manganese aluminum germanide, (001) surface slab, ≈12 Å thick, Al → In substitution at the outermost Al sites | GGA-PBE | WF 4.53 eV
TiSn2S6 (C2/m), freestanding sheet, 2L | LDA | electron affinity (EA) 6.18 eV
MoSeTe (P-3m1), freestanding sheet, 4L | PBE+D3(BJ) | ionization potential (IP) 4.82 eV
SbPO4 (P21/m), (010) surface, 7.3 Å film | GGA-PBEsol | electron affinity (EA) 3.02 eV
hexagonal MnCoGe, (11-20) surface plane, 6.1 Å thick film | GGA-PBE | magnetization M 1.29 μB/atom
willemite-II silicon nitride (I-43d), In at the Si position (In_Si), 1 in every 12 substituted | PW91 | net spin magnetization integrated over the cell 0.959 μB | largest local spin magnetic moment μ_spin 0.042 μB
ZnFeTe2 (P-3m1), (11-20) surface plane, 8.3 Å thick film | GGA-PBE (remark: doubtful) | WF 4.47 eV
Al6As4SbP (Cm), (010) surface plane, 18.4 Å thick film | HSE06@PBE | electron affinity (EA) 4.09 eV
TiSnSe4 (Imma) | GGA-PBE (remark: doubtful: it includes the strain energy of another functional's geometry) | enthalpy of formation -0.67 eV per atom
Mg2SSe (R3m) | GGA-PBE | cell length a 4.128 Å | c-axis length 20.26 Å | density ρ 2.660 g/cm³ | mean nearest-neighbour distance 2.498 Å | shortest interatomic contact 2.465 Å
In6Te5S, freestanding sheet | GGA-PBEsol (remark: doubtful) | electron affinity (EA) 4.00 eV
In3GaSe2S2 (P3m1), Cd substituting for Ga, under -3% of biaxial strain in the (0001) plane, 1 in 4 | PBE+D3(BJ) | energy of substitution 1.19 eV
La2YScO6 (Cm) | HSE06 | calculated energy band gap 5.07 eV
zinc(II) selenide, (110) surface plane, 10.0 Å thick film | GGA-PBEsol | electron affinity (EA) 3.87 eV [experiment: electron affinity = 4.12 eV ((110) face, photoemission ionisation energy minus band gap)]
γ-GaSe (R3m), neutral Se interstitial, under +2% of biaxial strain in the (0001) plane, 64-atom cell | HSE06@PBE | calculated widest DOS gap near the Fermi level EF 0.838 eV | calculated HOMO-LUMO gap 0.838 eV [experiment: undoped GaSe (R3m): band gap = 2.0 eV]
BaCa3Zr4O12 (P-42m) | LDA | conduction-band effective mass 0.93 m₀